Task: estimate the Boltzmann equation in r2SCAN, with Mg's mass set to 112.4 result for Mg2Cd3TeS4 (Cmc2_1) (temperature: 300, grain: 20, mass of: Mg, mass: 112.4).
Answer: κl,avg (300 K, BTE, r2SCAN, mass of one element modified) 4.23 W/(m K), largest principal value of the r2SCAN BTE lattice thermal conductivity tensor at room temperature with the mass of one element artificially altered 5.03 W/(m K), lowest directional κL at room temperature (r2SCAN, phonon BTE, mass of one element altered) 3.51 W/(m K), κ_lat anisotropy ratio (max/min) at room temperature from the r2SCAN phonon BTE with mass substitution on a single element 1.43, κ_lat (avg., isotopically pure, 300 K, r2SCAN-BTE, mass of one element modified) 4.41 W/(m K) and mean phonon Γ/ω at room temperature (r2SCAN BTE, atomic mass of one species altered) 1.12 %

Task: estimate the r²SCAN result for Hf2CuGe2 (C2/m).
Answer: density 11.25 g/cm³, formation energy with respect to competing phases 21 meV per atom, cohesive energy Ec 5.46 eV atom⁻¹ and DOS(EF) 0.37 per eV per atom

Q: What does r²SCAN give for GdMgGaO4 (Pnma) (remark: the magnetic order is undecided)?
A: The net spin moment is 0.00 μB per atom.

Task: estimate the r²SCAN result for a (102)-oriented surface of Bi2IrO6 (P4_2/mnm) (remark: perhaps lowered by a distortion).
Answer: surface energy per unit area 0.60 J m⁻²

Task: estimate the r²SCAN result for the (310) surface of tetragonal Fe3B (I-4).
Answer: surface energy per unit area 2.61 J m⁻²

Q: What does r2SCAN, harmonic give for V-phase Sc2AlSi2?
A: The r2SCAN wavenumber of the lowest Γ-point optical phonon (negative when imaginary) is 142 cm-1, the highest Γ-point phonon frequency without LO-TO splitting (r2SCAN) is 436 cm-1, the softest cell-doubling zone-boundary phonon in r2SCAN (imaginary frequencies given as negative) is 110 cm-1, the frequency of the most unstable phonon mode from r2SCAN (negative, or 0 if all modes are stable) is 0 cm-1, the ω_max (r2SCAN) is 440 cm-1 and the mode-averaged phonon frequency ω_avg from the r2SCAN meta-GGA is 254 cm-1.

Q: What does r²SCAN give for zinc-blende GeSi (F-43m)?
A: The density is 3.92 g/cm³, the formation energy with respect to competing phases is 13 meV per atom and the cohesive energy Ec is 4.26 eV atom⁻¹.

Q: What does r²SCAN give for LaCoSiN (P4/nmm)?
A: The density is 6.62 g/cm³, the formation energy with respect to competing phases is -75 meV per atom, the cohesive energy Ec is 5.64 eV atom⁻¹ and the DOS(EF) is 0.36 per eV per atom.

Task: estimate the r²SCAN result for barium tetragermanate (BaGe4O9) (P321).
Answer: incompressibility 99 GPa

Q: What does r2SCAN+rVV10 give for BiInS2 (P2_1/m) (remark: only rough, in a semimetal)?
A: The principal plasma energy ratio ħω_p,mid/ħω_p,max is 0.95.

Task: estimate the r²SCAN result for Y2Rh3Sn5 (Cmc2_1).
Answer: intraband plasma energy at the r2SCAN level 3.21 eV, r2SCAN square-wire resistivity ρ (w = 8 nm, T = 300 K) 24.1 μΩ cm, phonon-limited resistivity at 77 K from the Ziman formula (r2SCAN) 7.88 μΩ cm, Drude mean free time of electrons at room temperature from the r2SCAN functional 11.4 fs, r2SCAN phonon-limited TCR at room temperature 0.350 % per K and ρ_max/ρ_min over crystal directions 9.91

Task: estimate the r²SCAN result for a (001)-oriented surface of Ca2HoTaO6 (P2_1/c).
Answer: surface energy per unit area 1.27 J m⁻²

Experimentally, LiInSe2 (Pna21) has a band gap of 2.86 eV (orthorhombic, direct), a band gap of 2.86 eV and a density of 4.47 g/cm³ (orthorhombic).
Q: What does r2SCANh give for β-NaFeO2-type lithium indium diselenide?
A: The calculated smallest direct band-gap energy Eg,dir is 2.74 eV, the calculated electronic band gap Eg with SOC included is 2.62 eV, the density is 4.42 g/cm³ and the formation energy with respect to competing phases is -76 meV per atom.

Task: estimate the r²SCAN result for a (201)-oriented surface of AgTe2 (Pa-3).
Answer: surface energy per unit area 0.26 J m⁻²

Q: What does HSEsol give for ScInTe3 (C2/m)?
A: The calculated energy band gap is 0.79 eV.

Task: estimate the phonons at Γ and the response to a field (r2SCAN+rVV10) result for WTeSe (P-3m1) (temperature: 900, carriers: electrons, doping: 19).
Answer: DC dielectric constant specified in the AMSET settings 13.3 and effective polar phonon energy 24 meV

Task: estimate the Boltzmann equation in r2SCAN result for KIrSe2 (R-3m) (temperature: 300).
Answer: orientationally averaged κ_lat at room temperature from r2SCAN 6.38 W/(m K), lattice contribution to the thermal conductivity along the least conducting axis at room temperature, calculated by solving the BTE with the r²SCAN functional 2.16 W/(m K), κph anisotropy ratio (max/min, 300 K, r2SCAN-BTE) 3.93, r2SCAN Boltzmann-equation mean phonon linewidth relative to frequency at room temperature 1.06 % and r2SCAN BTE coherent share of κ_lat at room temperature 1.15 %

Task: estimate the a model fitted to full electron-phonon transport (PBEsol, on bands fitted to HSE06's) result for CuZn2AlTe4 (I-42m).
Answer: optimal orientation-averaged n-type S²σ from a model fitted to full e-ph matrix elements 10 μW/(cm K²)

In experiments on Dy3GaO6 (Cmc21), the volume is 13.43 Å³/atom (diffraction).
Q: What does r²SCAN give for Dy3GaO6 (Cmc2_1)?
A: The V/N is 13.2 Å³/atom.

Task: estimate the r2SCAN+U result for Dy2NiPtO6 (P2_1/c).
Answer: ΔEf -2.53 eV atom⁻¹

Q: What does r²SCAN give for the (21-30) surface of CaZn4Se5 (P3m1)?
A: The surface energy per unit area is 0.31 J m⁻².

Task: estimate the r2SCAN+rVV10 result for BaMgBiF (P4/nmm).
Answer: ΔEf -2.12 eV atom⁻¹

Task: estimate the r²SCAN result for Sr2Pd2Ge (Fdd2).
Answer: incompressibility 57 GPa

Q: What does r²SCAN give for DyRh2Si2 (P4/nmm)?
A: The V/N is 16.3 Å³/atom.